Calculated properties

Within HSE06+D3, AlOCl (Pmmn) is found to have a volume of 14.4 Å³/atom. Experimentally, it has a volume of 16.71 Å³/atom (diffraction).
Ca3AsCl3 (Pm-3m) was studied in DFT-r2SCAN, where its density equals 2.64 g/cm³, its energy above competing phases equals -27 meV/atom and its cohesive energy equals 4.17 eV/atom.
V3Mn4Sb (Im-3m) was studied in DFT-r2SCAN, where its magnetic moment equals 0.75 μB/atom.
Within r²SCAN+U, FeAl3O6 (R3) is found to have a formation energy of -2.94 eV/atom.
AlRuO4 (P-421m) was studied in DFT-r2SCAN, where its largest atomic moment equals 1.42 μB, its magnetisation equals 0.00 T and its lead of parallel spins over the best other order equals -139 meV per magnetic atom.
Within DFT-HSE06, PbSnBr4 (Pmn21) is found to have a calculated band gap of 3.55 eV.
Within DFT-r2SCAN, LiVN2 (Pna21) is found to have a magnetic moment of 0.00 μB/atom.
Sr8NiN (P-3m1) was studied in DFT-r2SCAN, where its magnetic moment equals 0.01 μB/atom.